PBEsol gives SrLaGaO₄ (I4mm) (-1.5% (100) biaxial strain) a lowest zone-centre optic mode frequency (negative when imaginary) of 96.06 cm-1 and an orientationally averaged electronic relative permittivity ε_r,∞ of 4.482. In experiments on unstrained SrLaGaO4 (tetragonal, I4/mmm), the electronic permittivity is 4.54 (along a, infrared reflectance).

MACE-MPA-0 (machine-learned potential) predicts that hexagonal BaVSe₃ (P6₃/mmc) (-3% (0001) biaxial strain) has a volume per atom of 23.9 A^3/atom. Experimentally, unstrained BaVSe3 (P63/mmc) has a volume of 24.87 Å³/atom (diffraction).

MACE-MPA-0 (machine-learned potential) predicts that LaSc₆AlN₈ (Pmm2) has an E_form of -1.64 eV per atom.

PBE0 predicts that t-ZrO₂ has a calculated E_g^dir of 6.556 eV. In the lab, ZrO2 (tetragonal, P42/nmc) shows a smallest direct gap of 5.87 eV (film, nanostructure, 5 nm layers in Al2O3 nanolaminate, Al2O3 absorption subtracted, optical transmission and reflection).